Calculated properties

Crystal; Space group; System; Functional; Remark; Result; observed
Gd-Pt-Hg-Mg compound GdPtHgMg; F-43m, cubic; on the lattice of GdPtHgCd; r2SCAN; -; magnetic moment 1.83 μB per atom; -
chromium chloride CrCl3; -; freestanding sheet; r2SCAN; -; ionization energy 7.63 eV; -
Hf3ZrCP3; Amm2, orthorhombic; -; PBEsol; -; density of states within about 0.2 eV of the Fermi level 0.342 states/eV per atom; -
B2 TaMo; -; -; PBEsol; -; volume 16.3 Å³ per atom; -
W2Mo2SeS7; Cm, monoclinic; -; PET-OMat-S+D3(BJ) (machine-learned potential); -; lowest optical phonon at the zone centre (negative if imaginary) 25.70 cm⁻¹; -
ordered AlSe0.75S0.25; P3m1, trigonal; on the lattice of Ga4Se3S; r2SCAN+D3(BJ); -; "mean distance to the nearest neighbour 2.410 Å; mean distance from the Al site to its 4 nearest neighbours 2.448 Å"; -
TiCo; Pm-3m; +1.5% biaxial strain in the (001) plane; PBEsol; without LO-TO splitting; highest zone-center phonon 228 cm⁻¹; -
ordered GaP0.5Sb0.5; P4/mmm, tetragonal; -; PBEsol; -; "density 6.047 g/cm³; mean distance to the nearest neighbour 2.705 Å; lattice constant a 3.851 Å; lattice constant c 5.409 Å; mean distance from the Ga site to its 6 nearest neighbours 2.717 Å"; -
CuBSi; P6_3/mmc, hexagonal; -; MACE-MPA-0 (machine-learned potential); -; formation energy 0.37 eV per atom; -
indium iron oxide In3FeO6; Pc, monoclinic; -; PBE+U; -; formation energy -1.88 eV per atom; -
MoSeS; P-3m1, trigonal; -0.8% biaxial strain in the (0001) plane; HSE06@PBE; -; computed band gap 1.25 eV; MoSeS (P3m1): band gap = 1.96 eV (film, 1 layer, 13 K, scanning tunnelling spectroscopy)
yttrium gallium oxide YGaO3; R32, rhombohedral; R32 order with 57% unlike pairs; MACE-MPA-0 (machine-learned potential); -; energy relative to the R32 order with 71% unlike pairs 8.905 meV/atom; -
ordered W0.75Mo0.25O3; I4mm, tetragonal; -2.4% uniaxial strain along [110]; r2SCAN; -; mean transverse strain 0.905 %; -
Pt3CoGeSi3; Pm, monoclinic; -1% biaxial strain in the (001) plane; rev-vdW-DF2; -; density of states within about 0.2 eV of the Fermi level 0.291 states/eV per atom; -
Fe-Co-Ni compound Fe3Co3Ni4; P4mm, tetragonal; -1% uniaxial strain along [001]; MEAM (force field); -; volume 11.3 Å³ per atom; -
Hf2ZrTiN4Br4; -; freestanding sheet; LDA; doubtful; electron affinity 5.22 eV; -
LaCu2InO4; C2/m; +1% biaxial strain in the (001) plane; PBE; without LO-TO splitting; highest zone-center phonon 613 cm⁻¹; -
TiO2; P42/nmc; -; AM05; -; computed smallest direct gap 2.441 eV; TiO2 (anatase, I41/amd): smallest direct gap = 3.5 eV
tetragonal BaO2; -; -0.8% biaxial strain in the (100) plane; PBEsol; -; "energy relative to the unstrained cell 1.109 meV/atom; mean in-plane stress, positive in tension -1.134 GPa"; -
InGaO3 II; -; +1.5% uniaxial strain along [0001]; PBE; -; computed band gap 1.13 eV; unstrained InGaO3 (β-Ga2O3 type, C2/m): band gap = 3.3 eV (approximate)
Zr-W-Ga compound ZrWGa6; C2/m, monoclinic; +2% biaxial strain in the (010) plane; PBE; -; "lattice constant a 9.835 Å; lattice constant b 3.806 Å; lattice constant c 7.835 Å; density 8.546 g/cm³; mean distance to the nearest neighbour 2.711 Å; shortest distance from W to its first shell of neighbours 2.681 Å"; -
K2NiF4-type Sr2RuO4; -; -; LDA; -; "density of states within about 0.2 eV of the Fermi level 0.504 states/eV per atom; largest spin moment on one atom 0.000 μB"; -
manganese zinc selenide MnZnSe2; C2/m, monoclinic; -; PET-OMat-S (machine-learned potential); -; bulk modulus 65 GPa; Zn0.5Mn0.5Se (alloy): bulk modulus = 55 GPa (ultrasonic)
scandium indium aluminum nitride Sc4InAlN6; C2/m, monoclinic; -; PBE; -; "shortest distance from Sc to its first shell of neighbours 2.182 Å; longest distance from Sc to its first shell of neighbours 2.323 Å"; -